{"formula": "TaMoSe4", "case": "2D slab", "xc": "PBE+rVV10L", "mean density of states in a window of roughly ±0.2 eV centred on EF [states/eV per atom]": 0.600}
{"formula": "Pb3Al", "sg": "P-6m2", "xc": "LDA", "mean density of states in a window of roughly ±0.2 eV centred on EF [states/eV per atom]": 0.586, "mean magnitude of the group velocity on the Fermi surface [10⁵ m/s]": 9.312}
{"formula": "Ta4NbN5", "sg": "P-6m2", "xc": "PBE", "mean density of states in a window of roughly ±0.2 eV centred on EF [states/eV per atom]": 0.042}
{"formula": "ordered Hf0.5Zr0.25Ti0.25N", "sg": "P2/m", "case": "+1% equibiaxial strain in (100)", "xc": "PBEsol", "mean density of states in a window of roughly ±0.2 eV centred on EF [states/eV per atom]": 0.355, "strain energy Es [meV per atom]": 3.272, "⟨σ∥⟩ (tension positive) [GPa]": 4.904}
{"formula": "D03 Mg3La", "xc": "PBEsol+SOC", "mean density of states in a window of roughly ±0.2 eV centred on EF [states/eV per atom]": 0.536, "mean magnitude of the group velocity on the Fermi surface [10⁵ m/s]": 5.266}
{"formula": "InAuP2", "sg": "P-4m2", "case": "on the lattice of InGaP2", "xc": "PBE", "mean density of states in a window of roughly ±0.2 eV centred on EF [states/eV per atom]": 0.458, "mean magnitude of the group velocity on the Fermi surface [10⁵ m/s]": 6.567}
{"formula": "Ru3Ir", "sg": "Imm2", "xc": "PBEsol", "mean density of states in a window of roughly ±0.2 eV centred on EF [states/eV per atom]": 0.784, "mean magnitude of the group velocity on the Fermi surface [10⁵ m/s]": 6.083}
{"formula": "InAlB2Sb4", "sg": "Cm", "xc": "PBE+SOC", "mean density of states in a window of roughly ±0.2 eV centred on EF [states/eV per atom]": 0.123}
{"formula": "MnP-type nickel monosilicide", "sg": "Pnma", "case": "+2.4% uniaxial strain parallel to [001]", "xc": "PW91", "mean density of states in a window of roughly ±0.2 eV centred on EF [states/eV per atom]": 0.309, "strain energy Es [meV per atom]": 2.704, "σ_uniaxial (tensile > 0) [GPa]": 2.666}
{"formula": "TiTaCN", "sg": "R3m", "xc": "PW91", "mean density of states in a window of roughly ±0.2 eV centred on EF [states/eV per atom]": 0.344, "mean magnitude of the group velocity on the Fermi surface [10⁵ m/s]": 6.489}
{"formula": "MnP-type manganese monoarsenide", "sg": "Pnma", "xc": "PBE", "remark": "not the ground state", "mean density of states in a window of roughly ±0.2 eV centred on EF [states/eV per atom]": 1.013, "maximum site-projected spin moment [Bohr magnetons]": 2.706, "expt.": "MnAs (P63/mmc): ordered moment 3.3 μB (for Mn, 4 K, neutron diffraction)"}
{"formula": "ordered Hf1.5Ti0.5AlC", "sg": "P3m1", "case": "biaxially strained by +1.5% in the (10-10) plane, cell otherwise fixed", "xc": "PBEsol", "mean density of states in a window of roughly ±0.2 eV centred on EF [states/eV per atom]": 0.316, "strain energy Es [meV per atom]": 7.109, "⟨σ∥⟩ (tension positive) [GPa]": 4.915}
{"formula": "platinum monosilicide", "sg": "P213", "xc": "r2SCAN", "mean density of states in a window of roughly ±0.2 eV centred on EF [states/eV per atom]": 0.172}
{"formula": "β1-PdZn", "xc": "LDA", "mean density of states in a window of roughly ±0.2 eV centred on EF [states/eV per atom]": 0.204, "mean magnitude of the group velocity on the Fermi surface [10⁵ m/s]": 11.69}
{"formula": "Cr2Tl", "sg": "I4/mmm", "case": "+0.5% uniaxial strain parallel to [001]", "xc": "LDA", "mean density of states in a window of roughly ±0.2 eV centred on EF [states/eV per atom]": 0.915, "mean magnitude of the group velocity on the Fermi surface [10⁵ m/s]": 3.087}
{"formula": "EuAgBi", "sg": "P63/mmc", "case": "+3% equibiaxial strain in (0001)", "xc": "PBEsol", "remark": "doubtful", "mean density of states in a window of roughly ±0.2 eV centred on EF [states/eV per atom]": 0.852, "spin polarization ratio near the Fermi energy [%]": 83.20}